Computed values

CoRhTa (P6_3/mmc, hexagonal), -1.5% isotropic strain within the (0001) plane by hybrid DFT (HSE06) → calculated band gap 0.00 eV
K2Cu2SSe (Amm2) by r2SCAN+D3(BJ)-ATM (remark: without LO-TO splitting) → highest zone-center phonon 413 cm⁻¹
Cu2S3Zr (C2/m, monoclinic) by DFT (PBEsol) (remark: doubtful) → hole mass (harmonic mean over directions) 0.655 m_e
sulfur(IV) oxide (C2/c, monoclinic) by HSE06+D3(BJ) (remark: doubtful: it relaxed to a cell whose proportions differ from the given one's by over 8%) → volume 13.7 Å³ per atom; vs experimental value: SO2 (Aea2): volume = 18.45 Å³/atom (143 K, diffraction)
anatase-type NOTa, -1.5% isotropic strain within the (001) plane by DFT (r2SCAN) (remark: doubtful: two programs disagree under PBEsol) → birefringence (extraordinary less ordinary index) -0.048
ordered Sn0.5Ge0.25Si0.25 (P-6m2, hexagonal) by hybrid DFT (HSE06) → calculated smallest direct gap 0.398 eV
Ni4ScTi (F-43m, cubic) by LDA (VWN) → density of states within about 0.2 eV of the Fermi level 0.951 states/eV per atom
Mg2Sn4Se5Te (P3m1) by hybrid DFT (HSE06) (remark: doubtful) → calculated smallest direct gap 0.277 eV